{"formula": "hexagonal barium titanate", "xc": "HSE06", "calculated least direct gap [eV]": 3.32, "calculated band gap with spin-orbit coupling [eV]": 3.32, "measured": "BaTiO3 (perovskite): band gap 3.2 eV (approximate, undoped); BaTiO3 (tetragonal, P4mm): smallest direct gap 3.05 eV (single crystal, 298 K, from k^2 extrapolation, optical absorption edge)"}
{"formula": "Bi8Ge3O18", "sg": "P1", "xc": "HSE06", "calculated band gap [eV]": 3.1}
{"formula": "Ca3Cd2As2Se2", "sg": "R-3m", "xc": "r²SCAN", "electronic permittivity by r2SCAN": 7.63}
{"formula": "NaAl7Ge", "sg": "P4/nmm", "xc": "r²SCAN+rVV10", "energy of formation [eV per atom]": 0.0}
{"formula": "SrNi3In2", "sg": "P6/mmm", "xc": "r²SCAN", "net moment [μB per atom]": 0.0}
{"formula": "HfIr₃", "sg": "Pm3̄m", "xc": "r²SCAN", "mean energy of a set of vacancies [eV]": 3.10}
{"formula": "Mn₃InC", "sg": "Pm3̄m", "xc": "r²SCAN", "volume [Å³ per atom]": 14}
{"formula": "LaCu₆Ti₈O₂₄", "sg": "Pm3̄", "xc": "r²SCAN", "energy of formation [eV per atom]": -2.5}
{"formula": "lithium calcium germanate (Li₂CaGeO₄)", "sg": "I4̄2m", "xc": "r²SCAN", "volume [Å³ per atom]": 11, "measured": "volume 10.89 Å³/atom (diffraction)"}
{"formula": "KInSb", "sg": "P-3m1", "xc": "r²SCAN+rVV10", "energy of formation [eV per atom]": -0.3}
{"formula": "Mg₂Fe₃Ni₉P₇", "sg": "P6̄", "xc": "r²SCAN", "volume [Å³ per atom]": 12}
{"formula": "Li₂Mo₃Se₄", "sg": "R3̄", "xc": "r²SCAN", "shear modulus [GPa]": 35, "Young's modulus [GPa]": 88}
{"formula": "Li₂MgAl₂S₅", "sg": "P2₁", "xc": "r²SCAN", "bulk modulus [GPa]": 49}
{"formula": "KLaMgTeO₆", "sg": "I4̄", "case": "O monovacancy", "xc": "the study of a defect in HSE06 (with r²SCAN's lattice and size correction)", "defect's donor level by HSE06, below the conduction-band bottom [eV]": 2.15, "distance of the anion vacancy's deepest level from a band edge, by HSE06 [eV]": 2.15}
{"formula": "Bi₈W₇Se₆S₂₀", "sg": "P3", "xc": "r²SCAN+rVV10", "remark": "without spin-orbit coupling", "calculated band gap [eV]": 0.3}
{"formula": "Ba₂Ge₃SiO₁₀", "sg": "P2₁", "case": "carriers: electrons", "xc": "HSE06 with spin-orbit coupling where it matters, at 300 K", "density-of-states mass of the electrons in HSE06 [mₑ]": 0.48}
{"formula": "indium(I) chloride (InCl)", "sg": "P4/nmm", "case": "(101)-oriented surface", "xc": "r²SCAN+rVV10", "surface energy [J/m²]": 0.2}
{"formula": "Nb₃O₇", "sg": "P2₁/m", "xc": "HSE06", "calculated band gap [eV]": 0.0}
{"formula": "PdAu(111)", "sg": "I4₁/amd", "xc": "r²SCAN", "work function [eV]": 5.1}
{"formula": "CaLa2ZrO6", "sg": "P21/c", "xc": "HSE06, of the electrons alone, at long wavelengths", "birefringence": 0.058, "refractive index": 2.007}
{"formula": "InSbO₃", "sg": "Pnma", "xc": "HSE06+D3", "energy of formation [eV per atom]": -1.4}
{"formula": "RbTaNb12O33", "sg": "Pmmm", "xc": "r²SCAN", "net moment [μB per atom]": 0.0}
{"formula": "lithium phosphate (Li₃PO₄)", "sg": "I4̄2m", "xc": "r²SCAN", "density [g/cm³]": 2.51, "energy above competing phases [meV/atom]": 19, "cohesive energy [eV/atom]": 5.00, "measured": "Li3PO4 (lithiophosphate): density 2.48 g/cm³"}
{"formula": "PrHg₃Te", "sg": "Cmcm", "xc": "r²SCAN", "density [g/cm³]": 10.27, "energy above competing phases [meV/atom]": 20, "states at Fermi level [per eV per atom]": 0.33}
{"formula": "Sm2ReBC", "sg": "Pnma", "xc": "r²SCAN", "shear modulus [GPa]": 50, "Young's modulus [GPa]": 129}
{"formula": "ScMoAs₂₂Te₁₂Se₂₄", "sg": "Pm", "xc": "r²SCAN+rVV10", "bulk modulus [GPa]": 27}
{"formula": "RbPrSe₄", "sg": "P4/nbm", "xc": "r²SCAN+rVV10", "bulk modulus [GPa]": 37}
{"formula": "LiPtRhO₄", "sg": "P2₁/m", "xc": "r²SCAN", "density [g/cm³]": 7.71, "energy above competing phases [meV/atom]": 11, "cohesive energy [eV/atom]": 4.56}
{"formula": "Fe₂RhBO₆", "sg": "Pna2₁", "xc": "r²SCAN+U", "energy of formation [eV per atom]": -1.8}
{"formula": "SiTeCl₂", "sg": "Cmcm", "xc": "HSE06", "net moment [μB per atom]": 0.0}
{"formula": "Nd₂Se₂S", "sg": "Pnma", "xc": "r²SCAN+rVV10", "shear modulus [GPa]": 37, "Young's modulus [GPa]": 94}
{"formula": "AcRu₂Ge₂", "sg": "I4/mmm", "xc": "GGA-PBEsol", "net moment [μB per atom]": 0.0}